HSE06 hybrid DFT predicts that Hf5C4Se (space group R-3m, No. 166) has a volume of 13.9 Å³/atom.

r2SCAN-L gives Ta4Ti3 (space group P6/mmm, No. 191) a volume of 17.8 Å³/atom.

PET-OMAD-S+D3(BJ) (machine-learned potential) predicts that delafossite YCuO2 (space group R-3m, No. 166) (+2% (0001) biaxial strain) has a volume of 15.2 Å³/atom.

r2SCAN meta-GGA predicts that B6P (space group R-3m) has a volume of 8.7 Å³/atom.

DFT (PBEsol) gives InAl3BAs5 (space group R3m, No. 160) a volume of 22.1 Å³/atom.

DFT (PBEsol) predicts that U2BiN2 (space group I4/mmm, No. 139) has a volume of 18.3 Å³/atom. Measurements on it find a volume of 19.37 Å³/atom (diffraction).

r2SCAN meta-GGA predicts that MoPd (space group Pmma, No. 51) (+1.5% (100) biaxial strain) has a volume of 15.3 Å³/atom.

DFT (PBEsol) gives FeMg2Al3Ga3 (space group P-62m) a volume of 17.0 Å³/atom.

r2SCAN+D3(BJ)-ATM predicts that C20Cl14N4 (space group P-1, No. 2) (pressure: 3 GPa) has a volume of 14.7 Å³/atom.

r2SCAN+rVV10 predicts that PbSrPBr (space group R3m) has a volume of 30.9 Å³/atom.

DFT (PBEsol) predicts that Pb2ZnWO6 (space group Fm-3m, No. 225) has a volume of 12.7 Å³/atom.

DFT (PBEsol) gives Pd5SnGe (space group P4/mmm, No. 123) a volume of 15.8 Å³/atom.